First-principles data

Within DFT-PBEsol, Li2BaCaBi2 [P-3m1] (remark: without LO-TO splitting) is found to have a highest zone-center phonon of 350 cm-1.
Within rVV10, In2AlGaS4 [I-42m] is found to have a volume of 23.9 Å³/atom.
Within DFT-r2SCAN, Heusler Co2FeSn [Fm-3m] is found to have a density of states within about 0.2 eV of the Fermi level of 0.145 states/eV per atom, a spin polarisation near the Fermi level of 97.77 % and a largest spin moment on one atom of 3.206 μB.
Within CHGNet 0.3.0 (machine-learned potential), In3AlAs3Sb [Pmm2] (at a pressure of 0.5 GPa) is found to have a lowest optical phonon at the zone centre (negative if imaginary) of 22.43 cm⁻¹.
BeCd2Se3 [Cc] was studied in DFT-PBEsol, where its hole mass (harmonic mean over directions) equals 0.325 m_e, its shear modulus (Hill average) equals 23.32 GPa, its Young's modulus (Hill average) equals 61.82 GPa, its Poisson's ratio (Hill average) equals 0.325 and its longitudinal speed of sound in a polycrystal equals 4.044 km/s.
SrSnF6 [Fm-3m] was studied in DFT-HSE06, where its calculated smallest direct gap equals 8.103 eV.
Within r2SCAN+D3(BJ)-ATM, SrBi2ZrO6 [R3] is found to have a hole mass (harmonic mean over directions) of 3.387 m_e.
Within PET-OMat-S (machine-learned potential), CuAu2In [P4/mmm] is found to have a bulk modulus of 104 GPa.
TaTiW2 [Fm-3m] was studied in optB88-vdW, where its density of states within about 0.2 eV of the Fermi level equals 1.205 states/eV per atom, its mean Fermi velocity equals 5.183 10⁵ m/s, its shear modulus (Hill average) equals 58.77 GPa, its Young's modulus (Hill average) equals 162.0 GPa, its elastic constant C11 equals 296.8 GPa and its elastic constant C12 equals 183.4 GPa.
In2Ga2AsP2Sb [P2] was studied in SG4, where its formation energy equals -0.13 eV/atom.
Within DFT-r2SCAN, LiAgPb2I6 [R3] is found to have a density of 5.606 g/cm³, a mean distance to the nearest neighbour of 3.048 Å, a lattice constant a of 7.867 Å, a lattice constant c of 21.40 Å and a mean distance from the I site to its 4 nearest neighbours of 3.156 Å.
Sn2Pb3Si3 [Cmm2] (+0.5% biaxial strain in the (001) plane) was studied in DFT-r2SCAN, where its lattice constant a equals 8.820 Å, its lattice constant b equals 8.914 Å, its lattice constant c equals 6.333 Å, its density equals 6.292 g/cm³, its mean distance to the nearest neighbour equals 2.601 Å and its shortest distance from Si to its first shell of neighbours equals 2.451 Å.
ferrous oxide (FeO) [P42/mmc] (at the lattice parameters of CuO) was studied in DFT-PBEsol, where its calculated band gap equals 0.00 eV.
HfGe [Pnma] was studied in HISS, where its volume equals 18.0 Å³/atom.
Within rVV10, zirconium(IV) sulfide (ZrS2) [P63mc] (remark: without LO-TO splitting) is found to have a highest zone-center phonon of 332 cm-1. Experimentally, ZrS2 (P-3m1) has a highest zone-centre phonon of 335 cm⁻¹ (Raman at room temperature).
Within DFT-HSE06, Ag2CoSn [P63/mmc] (remark: doubtful: the run may have ended in a false, metastable or unconverged electronic or spin state) is found to have a magnetic moment of 0.47 μB/atom.
Within DFT (LDA), Pb3S2Se [C2/c] ((001) in-plane biaxial strain of -2.4%) is found to have an energy relative to the unstrained cell of 6.629 meV/atom and a mean in-plane stress, positive in tension of -1.824 GPa.
Hf2MoCu [Fm-3m] was studied in PET-OMAD-S (machine-learned potential), where its longitudinal speed of sound in a polycrystal equals 4.194 km/s, its transverse speed of sound in a polycrystal equals 2.098 km/s and its elastic Debye temperature equals 272.6 K.
Within r2SCAN+rVV10, NbCoGa2 [P4/mmm] is found to have a density of states within about 0.2 eV of the Fermi level of 0.371 states/eV per atom, a mean Fermi velocity of 5.370 10⁵ m/s, a spin polarisation near the Fermi level of -1.64 % and a largest spin moment on one atom of 0.810 μB.
Li2NaAuO [P4/mmm] was studied in SevenNet-l3i5+D3(BJ) (machine-learned potential), where its bulk modulus equals 44 GPa.
In3Ga2AsSb4 [Imm2] was studied in PET-MAD-S 1.6 (machine-learned potential), where its shear modulus (Hill average) equals 24.44 GPa, its Young's modulus (Hill average) equals 62.46 GPa, its Poisson's ratio (Hill average) equals 0.278, its Vickers hardness (empirical estimate) equals 3.690 GPa, its longitudinal speed of sound in a polycrystal equals 3.777 km/s and its transverse speed of sound in a polycrystal equals 2.095 km/s.
BaPbPtO3 [C2/m] was studied in r2SCAN+rVV10 (remark: doubtful), where its electron effective mass equals 0.45 m_e.
Within LAK, Ca2Sn2SbP [P4mm] (remark: doubtful: it includes the strain energy of another functional's geometry) is found to have a formation energy of -0.61 eV/atom.
Nb2VC3 [P4/mmm] was studied in PET-OMat-S (machine-learned potential), where its shear modulus (Hill average) equals 170.2 GPa, its Young's modulus (Hill average) equals 426.5 GPa, its elastic constant C11 equals 508.8 GPa, its elastic constant C12 equals 217.2 GPa, its elastic constant C13 equals 139.8 GPa and its elastic constant C33 equals 573.9 GPa.